Relaxed structures from a DFT study of Sr on Cd's site in CdTe (F-43m)

They can include metastable forms and reference structures, such as a clean host or a free molecule. Learned potentials proposed many of the starting structures, and made any amorphous part.

A periodic cell (Cd26SrTe27), relaxed in r2SCAN+rVV10:
54
Lattice="9.7754 0 -9.7754 0 9.7754 -9.7754 9.7754 9.7754 0" pbc="T T T"
Te 14.659 14.651 -17.906
Te 11.535 11.552 -17.788
Te 17.74 17.748 -17.735
Cd 13.066 9.788 -16.257
Cd 9.791 6.487 -16.232
Te 11.41 8.15 -14.656
Te 8.142 11.404 -14.657
Te 14.666 11.421 -14.662
Te 11.421 14.644 -14.675
Te 17.908 14.651 -14.657
Te 14.661 17.908 -14.663
Cd 6.519 6.523 -13.032
Cd 9.774 9.783 -13.029
Cd 13.031 13.034 -13.028
Te 17.775 11.563 -11.552
Te 11.594 17.749 -11.585
Te 11.405 4.897 -11.409
Te 8.14 8.143 -11.407
Te 14.661 8.144 -11.405
Te 4.891 11.41 -11.399
Te 11.4 11.401 -11.4
Te 8.15 14.664 -11.404
Te 14.663 14.655 -11.419
Cd 6.48 3.305 -9.763
Cd 13.06 3.309 -9.785
Cd 3.314 6.487 -9.753
Cd 9.774 6.528 -9.776
Cd 6.518 9.784 -9.774
Cd 13.032 9.781 -9.772
Cd 9.778 13.046 -9.769
Sr 9.763 19.478 -9.788
Te 8.139 4.894 -8.148
Te 4.893 8.149 -8.136
Te 11.405 8.139 -8.146
Te 8.151 11.399 -8.146
Te 14.657 11.405 -8.148
Te 11.404 14.668 -8.142
Cd 6.469 0.029 -6.47
Cd 3.257 3.268 -6.518
Cd 9.752 3.301 -6.487
Cd 6.518 6.524 -6.511
Cd 13.034 6.524 -6.518
Cd 9.778 9.778 -6.515
Cd 6.524 13.035 -6.52
Te 4.888 4.881 -4.887
Te 8.15 8.138 -4.886
Te 11.407 11.402 -4.894
Cd 3.312 0.033 -3.301
Cd 0.022 3.302 -3.293
Cd 6.52 3.267 -3.252
Cd 3.265 6.524 -3.259
Cd 9.778 6.474 -3.306
Cd 6.486 9.772 -3.294
Cd 6.47 6.481 -0.01

A periodic cell (Cd26SrTe27, charge +2), relaxed in r2SCAN+rVV10:
54
Lattice="9.7754 0 -9.7754 0 9.7754 -9.7754 9.7754 9.7754 0" pbc="T T T"
Cd 16.208 16.051 -19.208
Te 10.683 11.277 -18.651
Te 14.459 14.412 -17.87
Te 17.855 17.802 -17.743
Cd 13.042 16.281 -16.282
Cd 6.513 9.766 -16.191
Te 11.459 14.412 -14.862
Te 14.552 11.461 -14.778
Te 8.144 11.48 -14.675
Te 14.667 17.862 -14.655
Te 11.323 8.137 -14.618
Te 17.91 14.577 -14.57
Cd 10.119 16.051 -13.116
Cd 9.996 3.462 -12.979
Cd 6.541 6.538 -13.01
Cd 13.155 6.681 -13.001
Cd 3.355 9.768 -13.037
Cd 9.74 9.89 -13.023
Cd 13.007 13.039 -12.949
Te 11.582 17.803 -11.468
Te 11.493 5.161 -11.363
Te 8.119 8.227 -11.431
Te 11.402 11.408 -11.358
Te 4.877 11.484 -11.414
Te 14.761 14.575 -11.412
Te 8.192 14.769 -11.358
Te 14.805 8.194 -11.216
Te 18.496 11.764 -10.822
Cd 12.795 3.185 -9.879
Cd 9.794 6.749 -9.754
Cd 6.525 9.892 -9.816
Cd 13.096 16.175 -9.782
Cd 13.071 9.923 -9.672
Cd 9.816 13.101 -9.738
Cd 6.57 3.466 -9.542
Te 4.933 8.14 -8.229
Te 8.193 11.407 -8.153
Te 11.474 8.233 -8.075
Te 14.759 11.462 -8.063
Te 11.465 14.649 -8.088
Te 8.194 5.159 -8.049
Cd 9.684 3.179 -6.756
Cd 6.601 13.041 -6.552
Cd 9.877 9.925 -6.48
Cd 9.77 16.175 -6.458
Cd 3.335 3.3 -6.439
Cd 6.549 6.684 -6.397
Cd 3.423 9.428 -6.351
Te 4.935 4.995 -4.843
Te 11.483 11.463 -4.79
Te 8.336 8.195 -4.744
Cd 6.07 9.451 -3.705
Cd 6.554 3.352 -3.228
Sr 8.505 8.539 -1.27

A periodic cell (Cd26SrTe27), relaxed in r2SCAN+rVV10:
54
Lattice="9.7754 0 -9.7754 0 9.7754 -9.7754 9.7754 9.7754 0" pbc="T T T"
Cd 16.21 16.225 -19.522
Te 11.354 11.374 -17.975
Te 14.597 14.594 -17.919
Te 17.696 17.703 -17.671
Cd 12.985 9.797 -16.341
Te 14.601 11.409 -14.725
Te 11.406 14.597 -14.726
Te 17.901 14.644 -14.665
Te 14.655 17.906 -14.668
Te 11.417 8.149 -14.65
Te 8.152 11.417 -14.645
Cd 16.223 9.818 -13.103
Cd 9.805 16.23 -13.112
Cd 6.514 6.521 -13.036
Cd 13.061 6.542 -13.02
Cd 9.772 9.778 -13.028
Cd 13.025 13.034 -13.036
Cd 6.538 13.072 -13.014
Te 17.73 11.628 -11.596
Te 11.647 17.712 -11.618
Te 11.42 4.904 -11.402
Te 8.141 8.135 -11.409
Te 14.685 8.159 -11.392
Te 4.906 11.417 -11.4
Te 11.404 11.398 -11.401
Te 14.659 14.646 -11.424
Te 8.164 14.69 -11.386
Cd 12.99 3.224 -9.777
Cd 9.775 6.526 -9.775
Cd 6.521 9.777 -9.777
Cd 13.036 9.786 -9.767
Cd 9.782 13.039 -9.769
Cd 6.478 3.331 -9.737
Cd 3.332 6.477 -9.74
Te 8.148 4.903 -8.131
Te 4.899 8.149 -8.132
Te 11.406 8.142 -8.146
Te 8.149 11.398 -8.148
Te 14.663 11.409 -8.14
Te 11.409 14.665 -8.141
Cd 9.776 3.224 -6.561
Cd 3.264 3.273 -6.512
Cd 6.53 6.542 -6.489
Cd 13.03 6.518 -6.52
Cd 9.783 9.785 -6.516
Cd 6.515 13.033 -6.525
Cd 6.469 0.05 -6.443
Cd 0.035 6.475 -6.44
Te 4.895 4.891 -4.88
Te 8.158 8.159 -4.866
Te 11.411 11.409 -4.889
Cd 3.328 0.05 -3.304
Cd 0.04 3.33 -3.297
Sr 9.55 9.512 -0.212

A periodic cell (Cd26SrTe27), relaxed in r2SCAN+rVV10 with forces of up to 0.10 eV/Å left:
54
Lattice="9.7754 0 -9.7754 0 9.7754 -9.7754 9.7754 9.7754 0" pbc="T T T"
Cd 16.194 16.225 -19.482
Te 11.252 11.231 -18.096
Te 14.566 14.552 -17.936
Te 17.689 17.691 -17.613
Cd 9.8 12.936 -16.408
Te 14.59 11.386 -14.761
Te 11.408 14.554 -14.781
Te 17.905 14.625 -14.676
Te 14.658 17.907 -14.695
Te 11.439 8.166 -14.64
Te 8.17 11.454 -14.624
Cd 16.246 9.858 -13.112
Cd 13.035 13.03 -13.067
Cd 9.852 16.21 -13.144
Cd 16.288 16.291 -13.069
Cd 13.085 6.58 -12.996
Cd 9.787 9.796 -13.022
Cd 6.566 13.116 -12.986
Te 11.744 17.667 -11.669
Te 17.792 11.611 -11.573
Te 11.444 4.916 -11.402
Te 8.139 8.134 -11.437
Te 14.724 8.191 -11.374
Te 4.931 11.442 -11.394
Te 11.419 11.414 -11.398
Te 14.688 14.618 -11.449
Te 8.198 14.737 -11.358
Cd 12.932 3.163 -9.768
Cd 9.778 6.543 -9.797
Cd 6.542 9.78 -9.79
Cd 13.058 9.818 -9.751
Cd 9.807 13.057 -9.753
Cd 6.51 3.326 -9.744
Cd 3.389 6.453 -9.739
Te 11.412 8.154 -8.162
Te 8.172 11.397 -8.155
Te 8.172 4.907 -8.138
Te 4.929 8.15 -8.135
Te 14.684 11.437 -8.124
Te 11.439 14.681 -8.129
Cd 3.182 9.801 -6.623
Cd 3.303 3.312 -6.486
Cd 6.567 6.549 -6.494
Cd 13.03 6.514 -6.542
Cd 9.81 9.797 -6.51
Cd 6.513 13.023 -6.543
Cd 6.489 0.089 -6.417
Cd 0.062 6.474 -6.411
Te 4.926 4.93 -4.856
Te 8.187 8.168 -4.852
Te 11.438 11.428 -4.894
Cd 3.372 0.083 -3.317
Cd 0.066 3.344 -3.296
Sr 9.468 9.308 -0.349

A periodic cell (Cd63SrTe64), relaxed in r2SCAN+rVV10:
128
Lattice="-13.0339 0 13.0339 0 13.0339 13.0339 -13.0339 13.0339 0" pbc="T T T"
Cd -3.313 3.316 0.005
Cd -6.513 6.516 0.022
Cd -9.706 9.717 0.01
Cd -3.329 0.019 3.325
Cd -6.524 3.266 3.259
Cd -0.013 3.312 3.305
Cd -9.775 6.523 3.26
Cd -3.266 6.522 3.263
Cd -13.029 9.72 3.332
Cd -6.516 9.779 3.265
Te -4.892 4.889 4.89
Te -8.145 8.149 4.892
Te -11.4 11.411 4.894
Te -14.67 14.672 4.895
Cd -6.517 0.029 6.517
Cd -9.773 3.265 6.51
Cd -3.262 3.267 6.524
Cd -13.011 6.515 6.522
Cd -6.518 6.518 6.52
Cd -0.021 6.51 6.508
Cd -16.295 9.777 6.525
Cd -9.772 9.78 6.519
Cd -3.259 9.776 6.519
Cd -13.038 13.037 6.52
Cd -6.518 13.017 6.516
Cd -9.779 16.293 6.522
Te -8.145 4.886 8.146
Te -4.886 8.145 8.148
Te -11.4 8.154 8.148
Te -11.41 14.665 8.149
Te -14.666 11.409 8.15
Te -8.148 11.405 8.152
Te -17.918 14.67 8.152
Te -14.665 17.921 8.153
Cd -9.704 0.021 9.709
Cd -13.023 3.315 9.722
Cd -6.511 3.266 9.777
Cd -16.294 6.522 9.774
Cd -9.771 6.524 9.769
Cd -3.255 6.521 9.778
Cd -19.544 9.777 9.775
Cd -13.037 9.777 9.775
Cd -6.515 9.777 9.773
Cd -16.293 13.038 9.781
Cd -9.78 13.036 9.775
Cd -13.033 16.296 9.781
Cd -6.523 16.292 9.775
Cd -9.773 19.545 9.775
Te -11.401 4.899 11.399
Te -14.668 8.149 11.404
Te -8.147 8.151 11.398
Te -17.924 11.41 11.409
Te -11.406 11.401 11.404
Te -4.886 11.405 11.399
Te -21.176 14.676 11.406
Te -14.661 14.664 11.41
Te -8.149 14.66 11.405
Te -17.914 17.922 11.404
Te -11.405 17.925 11.41
Te -14.659 21.186 11.403
Cd -9.729 3.318 13.029
Cd -13.039 6.52 13.031
Cd -6.524 6.513 13.013
Cd -3.324 9.714 13.029
Cd -16.295 9.778 13.035
Cd -9.777 9.774 13.033
Cd -19.552 13.04 13.037
Cd -13.033 13.031 13.034
Cd -6.518 13.033 13.033
Cd -16.289 16.295 13.038
Cd -9.776 16.291 13.034
Cd -13.032 19.557 13.037
Sr -13.039 26.018 13.027
Te -14.671 4.897 14.666
Te -11.408 8.145 14.66
Te -17.922 8.153 14.669
Te -21.178 11.409 14.673
Te -14.661 11.402 14.664
Te -8.147 11.402 14.66
Te -17.917 14.664 14.666
Te -11.405 14.659 14.663
Te -4.896 14.672 14.664
Te -21.152 17.95 14.677
Te -14.658 17.924 14.665
Te -8.153 17.923 14.666
Te -17.96 21.141 14.677
Te -11.404 21.189 14.668
Te -24.288 14.823 14.815
Te -14.859 24.253 14.861
Cd -9.777 6.523 16.292
Cd -13.033 9.774 16.292
Cd -6.523 9.775 16.293
Cd -22.76 13.043 16.344
Cd -16.288 13.035 16.293
Cd -9.775 13.03 16.291
Cd -19.544 16.295 16.294
Cd -13.033 16.291 16.292
Cd -16.292 19.547 16.294
Te -14.669 8.15 17.919
Te -17.916 11.403 17.921
Te -11.404 11.401 17.922
Te -14.659 14.661 17.923
Te -8.151 14.668 17.915
Te -24.428 17.946 17.945
Te -17.919 17.921 17.924
Te -11.4 17.922 17.916
Te -21.179 21.175 17.921
Te -21.149 14.678 17.953
Te -14.678 21.144 17.962
Te -17.959 24.426 17.959
Cd -9.77 9.774 19.545
Cd -16.29 16.293 19.547
Cd -13.03 13.031 19.552
Cd -19.551 19.548 19.551
Te -17.953 14.675 21.148
Te -24.422 21.137 21.137
Te -21.142 24.426 21.143
Te -14.662 11.401 21.181
Te -11.4 14.67 21.173
Te -21.18 17.918 21.178
Te -14.673 17.952 21.151
Te -17.924 21.177 21.179
Cd -13.03 9.712 22.741
Cd -16.342 13.037 22.755
Te -24.238 24.253 24.243
Te -14.82 14.83 24.279
Te -17.953 17.952 24.426
Te -21.142 21.144 24.424

A periodic cell (Cd63SrTe64, charge +2), relaxed in r2SCAN+rVV10:
128
Lattice="-13.0339 0 13.0339 0 13.0339 13.0339 -13.0339 13.0339 0" pbc="T T T"
Cd -6.519 3.29 3.275
Cd -9.751 6.513 3.284
Cd -3.364 6.705 3.354
Cd -9.553 12.655 3.481
Te -14.699 14.722 4.815
Te -4.909 4.948 4.896
Te -8.163 8.22 4.872
Te -11.543 11.399 4.886
Cd -0.089 6.378 6.364
Cd -9.762 3.29 6.517
Cd -3.289 3.282 6.499
Cd -6.533 6.59 6.501
Cd -9.814 9.823 6.503
Cd -13.119 13.133 6.503
Cd -9.884 16.312 6.495
Te -8.14 4.949 8.124
Te -11.453 8.206 8.103
Te -4.886 8.22 8.147
Te -14.708 11.436 8.09
Te -8.146 11.445 8.13
Te -17.96 14.68 8.108
Te -11.444 14.675 8.146
Te -14.706 17.94 8.15
Cd -3.854 12.624 9.18
Cd -6.535 3.283 9.744
Cd -9.681 6.705 9.67
Cd -13.069 9.845 9.733
Cd -16.335 13.049 9.732
Cd -9.741 19.479 9.746
Cd -12.85 3.443 9.805
Cd -16.296 6.546 9.773
Cd -3.263 6.59 9.771
Cd -6.506 9.832 9.787
Cd -9.808 13.041 9.758
Cd -13.069 16.311 9.774
Cd -6.589 16.313 9.835
Te -11.332 5.172 11.363
Te -14.709 8.232 11.359
Te -8.127 8.247 11.421
Te -17.977 11.437 11.359
Te -11.436 11.435 11.387
Te -21.254 14.723 11.368
Te -14.699 14.665 11.367
Te -8.196 14.667 11.412
Te -17.918 17.94 11.361
Te -11.427 17.933 11.391
Te -14.656 21.287 11.413
Te -4.819 11.416 11.515
Sr -1.399 11.781 11.636
Cd -10.014 3.251 12.92
Cd -6.672 6.377 12.943
Cd -19.566 13.133 12.948
Cd -13.06 6.671 13.009
Cd -16.334 9.847 12.999
Cd -9.794 9.861 13.038
Cd -13.059 13.076 13.009
Cd -16.292 16.311 12.997
Cd -6.482 19.502 13.022
Cd -13.043 19.565 13.024
Cd -9.782 22.692 12.977
Cd -6.521 13.153 13.07
Cd -9.809 16.327 13.053
Cd -16.266 3.442 13.223
Cd -16.385 22.57 13.377
Te -25.144 14.619 13.958
Te -21.182 11.399 14.525
Te -17.964 8.206 14.615
Te -14.681 11.436 14.633
Te -17.924 14.677 14.622
Te -21.342 17.813 14.593
Te -14.677 17.933 14.64
Te -14.706 5.173 14.737
Te -11.399 8.228 14.669
Te -8.127 11.458 14.653
Te -11.414 14.664 14.653
Te -4.845 14.709 14.694
Te -8.142 17.929 14.662
Te -18.128 20.969 14.732
Te -11.398 21.149 14.67
Te -14.727 24.379 14.754
Cd -13.148 3.251 16.054
Cd -9.827 6.499 16.242
Cd -19.574 16.311 16.184
Cd -19.565 9.822 16.254
Cd -6.581 9.77 16.288
Cd -13.031 9.86 16.274
Cd -16.313 13.043 16.258
Cd -9.772 13.067 16.297
Cd -13.014 16.326 16.258
Cd -16.323 19.478 16.326
Cd -13.091 22.692 16.287
Cd -16.352 26.03 16.353
Te -21.296 14.727 17.807
Te -24.51 17.814 17.76
Te -14.647 8.246 17.942
Te -17.939 11.446 17.922
Te -11.416 11.458 17.941
Te -14.656 14.667 17.871
Te -8.147 14.689 17.924
Te -17.985 17.866 17.919
Te -11.407 17.928 17.926
Te -21.225 21.132 17.879
Te -17.978 24.391 17.928
Te -14.703 21.102 17.952
Cd -19.678 13.088 19.425
Cd -9.78 9.773 19.488
Cd -6.538 13.03 19.531
Cd -12.999 13.153 19.547
Cd -16.232 16.313 19.479
Cd -19.574 19.558 19.527
Cd -16.315 22.785 19.536
Cd -16.282 9.832 19.561
Cd -13.047 19.502 19.585
Te -24.368 20.969 20.975
Te -18.051 14.769 21.05
Te -21.183 17.867 21.117
Te -21.175 24.392 21.126
Te -14.553 11.415 21.249
Te -11.378 14.71 21.224
Te -14.68 17.873 21.232
Te -17.94 21.154 21.163
Cd -25.726 22.57 22.718
Cd -22.752 26.031 22.75
Cd -19.567 22.786 22.788
Te -17.87 17.872 24.423
Te -21.15 21.102 24.4
Te -24.349 24.379 24.377
Te -14.084 14.993 25.021

A periodic cell (Cd63SrTe64), relaxed in r2SCAN+rVV10:
128
Lattice="-13.0339 0 13.0339 0 13.0339 13.0339 -13.0339 13.0339 0" pbc="T T T"
Cd -3.328 3.332 0.003
Cd -6.516 6.512 0.029
Cd -3.336 0.016 3.338
Cd -6.512 3.265 3.26
Cd -0.009 3.273 3.266
Cd -9.778 6.533 3.256
Cd -13.028 9.707 3.339
Cd -9.768 13.037 3.267
Te -4.882 4.892 4.891
Te -8.146 8.157 4.888
Te -11.405 11.406 4.892
Te -14.667 14.668 4.89
Cd -6.519 0.035 6.519
Cd -9.774 3.264 6.523
Cd -13.004 6.51 6.521
Cd -6.519 6.523 6.515
Cd -0.033 6.474 6.475
Cd -9.777 9.788 6.518
Cd -13.044 13.035 6.513
Cd -6.557 13.003 6.477
Cd -16.288 16.298 6.521
Cd -9.786 16.284 6.521
Te -11.401 8.153 8.148
Te -14.667 11.402 8.143
Te -11.413 14.656 8.148
Te -8.143 4.892 8.152
Te -4.885 8.149 8.15
Te -8.151 11.401 8.158
Te -17.916 14.668 8.152
Te -14.668 17.916 8.159
Cd -9.696 0.018 9.698
Cd -13.029 3.333 9.707
Cd -9.775 6.527 9.778
Cd -3.247 6.537 9.786
Cd -13.036 9.781 9.775
Cd -6.501 9.791 9.785
Cd -16.292 13.034 9.777
Cd -9.781 13.041 9.783
Cd -19.545 16.299 9.78
Cd -13.031 16.289 9.782
Cd -6.537 16.281 9.759
Cd -9.79 19.541 9.765
Te -11.403 4.891 11.397
Te -14.667 8.144 11.399
Te -8.149 8.156 11.401
Te -17.925 11.401 11.401
Te -11.404 11.402 11.41
Te -4.868 11.413 11.411
Te -21.176 14.668 11.401
Te -14.66 14.657 11.409
Te -8.147 14.66 11.413
Te -17.909 17.917 11.401
Te -11.409 17.921 11.412
Te -14.656 21.204 11.412
Cd -9.77 3.271 13.024
Cd -13.043 6.511 13.025
Cd -6.561 6.473 13.001
Cd -22.734 9.71 13.038
Cd -16.294 9.777 13.03
Cd -9.775 9.78 13.044
Sr -0.083 12.906 12.958
Cd -19.556 13.033 13.025
Cd -13.032 13.032 13.037
Cd -6.508 13.035 13.035
Cd -16.287 16.289 13.039
Cd -9.778 16.293 13.036
Cd -13.038 19.562 13.032
Cd -16.367 22.742 13.06
Te -14.671 4.891 14.665
Te -11.412 8.141 14.656
Te -17.921 8.152 14.667
Te -21.178 11.405 14.664
Te -14.662 11.399 14.662
Te -8.141 11.409 14.666
Te -24.368 14.742 14.734
Te -17.921 14.655 14.656
Te -11.402 14.659 14.667
Te -4.885 14.668 14.665
Te -21.19 17.908 14.665
Te -14.655 17.92 14.661
Te -8.153 17.918 14.675
Te -17.986 21.113 14.668
Te -11.407 21.192 14.661
Te -14.866 24.244 14.886
Cd -16.29 6.526 16.293
Cd -9.784 6.52 16.284
Cd -19.55 9.788 16.292
Cd -13.026 9.779 16.292
Cd -6.526 9.762 16.285
Cd -16.285 13.041 16.287
Cd -9.773 13.035 16.296
Cd -19.548 16.284 16.283
Cd -13.031 16.293 16.292
Cd -16.302 19.542 16.279
Te -14.667 8.156 17.919
Te -17.91 11.401 17.917
Te -11.406 11.41 17.926
Te -21.187 14.666 17.917
Te -14.655 14.66 17.922
Te -8.148 14.675 17.92
Te -24.436 17.91 17.913
Te -17.934 17.913 17.91
Te -11.393 17.919 17.916
Te -21.188 21.164 17.914
Te -14.685 21.129 17.956
Te -17.968 24.415 17.955
Cd -9.786 9.762 19.54
Cd -16.309 16.281 19.532
Cd -19.558 19.543 19.544
Cd -16.285 9.789 19.567
Cd -13.034 13.036 19.561
Cd -16.296 22.806 19.551
Te -17.983 14.668 21.119
Te -14.693 17.944 21.136
Te -24.436 21.115 21.116
Te -21.15 24.413 21.135
Te -14.658 11.412 21.2
Te -11.403 14.669 21.184
Te -21.192 17.914 21.169
Te -17.931 21.173 21.171
Cd -16.356 13.071 22.746
Cd -26.042 22.744 22.736
Cd -16.3 19.554 22.803
Cd -19.552 22.805 22.807
Te -24.22 24.25 24.236
Te -14.834 14.862 24.267
Te -17.968 17.945 24.409
Te -21.15 21.13 24.417

A periodic cell (Cd26SrTe27), relaxed in r2SCAN+rVV10:
54
Lattice="9.7754 0 -9.7754 0 9.7754 -9.7754 9.7754 9.7754 0" pbc="T T T"
Cd 12.819 12.808 -19.509
Cd 16.145 16.181 -19.293
Te 11.049 11.045 -18.277
Te 14.494 14.474 -17.911
Te 17.805 17.814 -17.688
Cd 12.833 9.833 -16.493
Cd 9.819 12.81 -16.505
Cd 16.304 13.046 -16.288
Cd 13.042 16.277 -16.286
Cd 9.824 6.513 -16.178
Cd 6.504 9.834 -16.165
Te 14.512 11.415 -14.818
Te 11.413 14.482 -14.83
Te 14.668 17.886 -14.654
Te 11.457 8.177 -14.61
Te 8.185 11.451 -14.601
Te 17.912 14.648 -14.645
Cd 10.037 16.188 -13.175
Cd 16.21 10.087 -13.116
Cd 9.843 3.363 -13.03
Cd 6.548 6.538 -13.003
Cd 13.128 6.605 -12.957
Cd 3.384 9.835 -13.043
Cd 9.806 9.803 -12.993
Cd 13.036 13.045 -13.031
Cd 6.591 13.135 -12.961
Te 11.633 17.823 -11.509
Te 11.474 4.931 -11.364
Te 8.172 8.154 -11.378
Te 11.435 11.426 -11.354
Te 4.953 11.451 -11.365
Te 17.893 11.596 -11.433
Te 14.678 14.649 -11.417
Te 14.808 8.224 -11.327
Te 8.222 14.81 -11.328
Cd 6.521 3.366 -9.71
Cd 3.376 6.515 -9.727
Cd 9.805 6.539 -9.747
Cd 6.559 9.803 -9.742
Cd 13.091 9.835 -9.706
Cd 9.833 13.102 -9.719
Te 8.189 4.931 -8.078
Te 4.943 8.178 -8.091
Te 11.438 8.171 -8.116
Te 8.201 11.427 -8.116
Te 14.713 11.455 -8.08
Te 11.46 14.719 -8.092
Cd 3.314 3.329 -6.461
Cd 9.848 9.832 -6.462
Cd 6.597 6.605 -6.423
Te 4.951 4.952 -4.827
Te 11.471 11.453 -4.838
Te 8.225 8.226 -4.741
Sr 8.64 8.579 -1.127

A periodic cell (Cd63SrTe64), relaxed in r2SCAN+rVV10:
128
Lattice="-13.0339 0 13.0339 0 13.0339 13.0339 -13.0339 13.0339 0" pbc="T T T"
Cd -6.529 3.276 3.269
Cd -9.77 6.521 3.263
Cd -13.026 9.719 3.341
Cd -3.332 0.02 3.353
Te -4.888 4.898 4.896
Te -8.139 8.15 4.894
Te -11.399 11.406 4.88
Te -14.666 14.673 4.888
Cd -0.063 6.346 6.333
Cd -6.677 12.982 6.347
Cd -9.826 16.247 6.44
Cd -9.765 3.274 6.505
Cd -3.272 3.257 6.524
Cd -6.499 6.545 6.532
Cd -9.786 9.774 6.518
Cd -13.058 13.013 6.502
Te -8.135 4.898 8.142
Te -11.427 8.131 8.127
Te -14.685 11.378 8.129
Te -17.938 14.636 8.127
Te -11.422 14.645 8.136
Te -4.863 8.176 8.159
Te -8.144 11.392 8.158
Te -14.678 17.925 8.16
Cd -9.683 0.016 9.7
Cd -13.014 3.339 9.716
Cd -6.574 16.295 9.75
Cd -9.776 19.497 9.748
Cd -6.511 3.255 9.759
Cd -9.781 6.528 9.759
Cd -3.212 6.589 9.797
Cd -13.054 9.76 9.763
Cd -6.452 9.833 9.798
Cd -16.308 13.014 9.76
Cd -9.789 13.031 9.77
Cd -13.042 16.281 9.768
Te -11.388 4.885 11.402
Te -14.685 8.122 11.383
Te -8.14 8.181 11.365
Te -17.939 11.376 11.38
Te -11.421 11.389 11.389
Te -4.76 11.446 11.431
Te -14.675 14.643 11.389
Te -8.149 14.643 11.408
Te -21.178 14.668 11.396
Te -17.887 17.925 11.364
Te -11.428 17.92 11.405
Te -14.631 21.317 11.432
Sr -1.161 11.835 11.875
Cd -6.679 6.357 12.93
Cd -13.055 6.496 13.01
Cd -22.725 9.719 13.041
Cd -16.305 9.761 13.012
Cd -9.789 9.771 13.023
Cd -19.564 13.012 13.008
Cd -13.043 13.025 13.023
Cd -6.485 13.049 13.042
Cd -16.297 16.283 13.021
Cd -9.784 16.291 13.03
Cd -6.53 19.533 13.017
Cd -13.025 19.595 13.034
Cd -16.351 3.342 13.056
Cd -23.049 16.046 13.06
Cd -16.482 22.652 13.282
Te -24.815 14.281 14.284
Te -17.937 8.131 14.642
Te -11.419 8.133 14.639
Te -14.675 11.388 14.645
Te -8.147 11.405 14.636
Te -17.928 14.646 14.638
Te -21.33 17.768 14.559
Te -14.656 17.921 14.632
Te -14.661 4.885 14.679
Te -21.185 11.406 14.668
Te -11.413 14.651 14.652
Te -4.887 14.68 14.684
Te -8.158 17.917 14.662
Te -18.125 20.969 14.689
Te -11.392 21.193 14.675
Te -14.824 24.294 14.871
Cd -23.04 13.082 16.06
Cd -26.034 16.05 16.053
Cd -9.817 6.428 16.222
Cd -19.631 16.259 16.222
Cd -16.302 6.529 16.288
Cd -6.575 9.746 16.282
Cd -19.548 9.774 16.282
Cd -13.038 9.768 16.273
Cd -16.297 13.033 16.273
Cd -9.781 13.029 16.284
Cd -13.038 16.29 16.282
Cd -16.309 19.501 16.282
Te -21.326 14.603 17.761
Te -24.505 17.761 17.754
Te -14.684 8.171 17.925
Te -17.9 11.387 17.919
Te -11.427 11.403 17.917
Te -14.657 14.64 17.916
Te -8.155 14.659 17.912
Te -17.989 17.873 17.856
Te -11.406 17.916 17.909
Te -21.23 21.098 17.857
Te -14.708 21.117 17.93
Te -17.986 24.382 17.927
Cd -9.776 9.739 19.48
Cd -6.538 13.015 19.531
Cd -16.32 16.299 19.482
Cd -19.58 19.519 19.51
Cd -13.051 19.529 19.538
Cd -16.319 22.784 19.541
Cd -16.252 9.828 19.605
Cd -13.022 13.045 19.58
Te -18.109 14.702 20.987
Te -24.404 20.973 20.974
Te -21.228 17.87 21.108
Te -14.709 17.915 21.125
Te -17.954 21.139 21.147
Te -21.175 24.38 21.112
Te -11.384 14.678 21.18
Te -14.632 11.444 21.306
Cd -25.814 22.654 22.619
Cd -16.433 13.325 22.665
Cd -16.315 19.536 22.784
Cd -19.562 22.782 22.781
Te -14.764 14.851 24.339
Te -24.231 24.296 24.282
Te -17.973 17.919 24.395
Te -21.171 21.117 24.393

A periodic cell (Cd26SrTe27, charge +2), relaxed in HSE06:
54
Lattice="9.7754 0 -9.7754 0 9.7754 -9.7754 9.7754 9.7754 0" pbc="T T T"
Cd 16.201 16.049 -19.215
Te 10.677 11.329 -18.658
Te 14.468 14.419 -17.867
Te 17.841 17.789 -17.748
Cd 13.042 16.286 -16.283
Cd 6.513 9.762 -16.196
Te 11.461 14.42 -14.854
Te 14.54 11.451 -14.789
Te 8.138 11.474 -14.671
Te 14.671 17.862 -14.653
Te 11.326 8.136 -14.611
Te 17.916 14.577 -14.571
Cd 10.112 16.049 -13.122
Cd 9.999 3.458 -12.983
Cd 6.543 6.533 -13.009
Cd 13.148 6.673 -12.995
Cd 3.351 9.764 -13.038
Cd 9.741 9.889 -13.02
Cd 13.011 13.033 -12.95
Te 11.578 17.791 -11.482
Te 11.485 5.152 -11.362
Te 8.121 8.225 -11.429
Te 11.407 11.408 -11.357
Te 4.882 11.477 -11.418
Te 14.759 14.576 -11.408
Te 8.195 14.768 -11.355
Te 14.809 8.202 -11.23
Te 18.511 11.768 -10.808
Cd 12.814 3.192 -9.889
Cd 9.794 6.747 -9.754
Cd 6.529 9.891 -9.813
Cd 13.095 16.178 -9.781
Cd 13.076 9.921 -9.672
Cd 9.816 13.095 -9.737
Cd 6.567 3.461 -9.541
Te 4.939 8.139 -8.226
Te 8.194 5.15 -8.059
Te 11.473 8.235 -8.077
Te 8.195 11.409 -8.148
Te 14.756 11.464 -8.06
Te 11.463 14.647 -8.089
Cd 9.672 3.187 -6.738
Cd 9.876 9.922 -6.474
Cd 6.601 13.034 -6.546
Cd 9.771 16.178 -6.458
Cd 3.337 3.306 -6.437
Cd 6.555 6.677 -6.404
Cd 3.417 9.417 -6.357
Te 4.936 5.004 -4.841
Te 11.486 11.465 -4.794
Te 8.321 8.202 -4.74
Cd 6.066 9.465 -3.708
Cd 6.552 3.359 -3.229
Sr 8.515 8.533 -1.259
